First-principles data

A substitutional Ag impurity at the Sr site (Ag_Sr) (8-fold site) in β-strontium orthosilicate in P21/c (1 of 8 replaced) was studied in revM06 (remark: doubtful), where its computed widest gap near the Fermi level equals 3.764 eV. Within BEEF-vdW, a two-dimensional crystal of indium(III) bromide in C2/m (N = 2 layers) is found to have an ionization energy of 7.61 eV. Within DFT-r2SCAN, Ge3C5 in Cm (remark: doubtful) is found to have a mean electron mass of 0.46 m_e. Within DFT-PBEsol, a substitutional vanadium impurity at the Ti site in dititanium carbide in I41/amd (1 of 16 replaced) is found to have a density of states within about 0.4 eV of the Fermi level of 0.553 states/eV per atom. Within vdW-DF-cx, a neutral Mg monovacancy (V_Mg) (next to 12 Mg) in Mg14SiSb in P-6m2 (pure-element reservoirs, 32-atom supercell) (remark: doubtful: it includes the strain energy of another functional's geometry) is found to have a defect formation energy of 1.01 eV. Sr4Sb3 in I-43d was studied in LAK, where its density of states within about 0.4 eV of the Fermi level equals 0.747 states/eV per atom. Mg6Ir2Ag in P-3m1 was studied in DFT-r2SCAN, where its density of states within about 0.4 eV of the Fermi level equals 0.370 states/eV per atom. TiCoNi2Al4 in P4/mmm was studied in DFT (LDA), where its density of states within about 0.4 eV of the Fermi level equals 0.589 states/eV per atom. Within mBEEF, a neutral O monovacancy (V_O) (next to 1 Ir and 1 W) in IrWO5 in Amm2 (supercell size: 28 atoms) is found to have a density of states within about 0.4 eV of the Fermi level of 0.317 states/eV per atom. Pd3AgHg3 in C2/m was studied in PET-MAD-S 1.6 (machine-learned potential), where its shear modulus (Hill average) equals 24.05 GPa, its Young's modulus (Hill average) equals 67.47 GPa, its highest zone-centre vibration of the computed cell equals 164.5 cm⁻¹, its Poisson's ratio (Hill average) equals 0.403, its longitudinal speed of sound in a polycrystal equals 3.264 km/s and its transverse speed of sound in a polycrystal equals 1.316 km/s. A substitutional Co impurity (Co_Ta) in bcc tantalum (1 of 32 replaced) was studied in DFT-r2SCAN (remark: doubtful), where its density of states within about 0.4 eV of the Fermi level equals 1.149 states/eV per atom. PuCoC2 in Amm2 was studied in DFT-HSE06, where its net moment equals 1.25 μB/atom. Within r2SCAN+D3(BJ), neutral O in an interstitial position (O_i) in Ti5Ta2Pd in Fmm2 (supercell size: 32 atoms) is found to have a density of states within about 0.4 eV of the Fermi level of 1.147 states/eV per atom. Within DFT-r2SCAN, Ti5Rh4Pt (1 1 0) in P4/mmm (d_slab = 4.1 Å) is found to have a work function of 4.19 eV. A substitutional Si impurity at the Ga site (Si_Ga) (next to 4 N) in Ga3AlN3As in Cm (8.33% Si-doped) was studied in v2-sregTM, where its density of states within about 0.4 eV of the Fermi level equals 0.092 states/eV per atom. Within rVV10, SrS2O6 in R3 is found to have a bulk modulus of 10 GPa. A neutral Zn monovacancy (V_Zn) in Sc4Ir2PdZn in R-3m (pure-element reservoirs, 32-atom supercell) was studied in DFT-PBEsol, where its defect formation energy equals 0.58 eV. Within SG4, orthorhombic cesium permanganate (0 0 1) (d_slab = 4.0 Å) is found to have an ionization energy of 6.98 eV. Within DFT-r2SCAN, a substitutional Ni impurity at the Ti site (Ni_Ti) (12-fold site) in Ti5Se4 in I4/m (1 of 15 replaced) is found to have a lattice constant a of 9.651 Å, a lattice constant c of 3.479 Å, a mean distance from the doped site to its 12 nearest neighbours of 2.759 Å and a change in volume per atom of -1.258 %. Sc6GeS5 in C2/m was studied in DFT-HSE06, where its density of states within about 0.4 eV of the Fermi level equals 0.366 states/eV per atom. Within DFT-HSE06, FeZn2 (0 0 1) in Cmcm (d_slab = 8.4 Å) is found to have a density of states within about 0.2 eV of the Fermi level of 0.377 states/eV per atom, a spin polarisation near the Fermi level of -30.43 % and a largest spin moment on one atom of 3.258 μB. A substitutional In impurity at the Sn site (In_Sn) in Mg2SnGeN4 in Pmn21 (1 of 4 replaced) was studied in r2SCAN+rVV10, where its net spin moment of the cell equals 1 μB and its largest spin moment on one atom equals 0.181 μB. Ir2ZnAl in P4/mmm was studied in DFT-r2SCAN, where its lattice constant a equals 2.991 Å and its lattice constant c equals 6.010 Å. Within DFT-r2SCAN, Pt4Cu3Al (1 0 0) in C2/m (d_slab = 5.9 Å) is found to have a density of states within about 0.2 eV of the Fermi level of 0.424 states/eV per atom. Si2CSn in P2/m was studied in DFT (LDA) (remark: doubtful: it includes the strain energy of another functional's geometry), where its energy of formation equals 0.43 eV/atom. Within DFT-HSE06, Pb substituting for Sn (3-fold site) in Sn3O4 in P21/c (1 in 12) is found to have a computed widest gap near the Fermi level of 2.588 eV and a computed gap between filled and empty levels of 2.588 eV. In the lab, Sn3O4 (P21/c) shows a band gap of 2.61 eV (nanostructure, diffuse reflectance). Within DFT-PBEsol, FePtNi2 in I4/mmm is found to have a density of states within about 0.4 eV of the Fermi level of 0.910 states/eV per atom, a spin polarisation near the Fermi level of -50.80 % and a largest spin moment on one atom of 3.055 μB. Within DFT-PBEsol, FeNi5 (0 1 0) in Cmmm (d_slab = 20.8 Å) is found to have a surface energy of 2.59 J/m2. Within r2SCAN-L, a neutral H interstitial in Ca3Cu2Zn2P4 in P-3m1 (44-atom cell, from the pure elements) (remark: doubtful: it includes the strain energy of another functional's geometry) is found to have a defect formation energy of 0.55 eV. Within DFT-HSE06, gadolinium niobate (1 0 1) in I41/a (d_slab = 14.2 Å) is found to have an electron affinity of 1.15 eV. C substituting for O in Sc5O2 in C2/c (25% C) was studied in DFT-HSE06, where its density of states within about 0.4 eV of the Fermi level equals 0.695 states/eV per atom. Within LDA+U+SOC, plutonium trichloride (0001) in P63/m (d_slab = 10.4 Å) is found to have an ionization energy of 7.00 eV.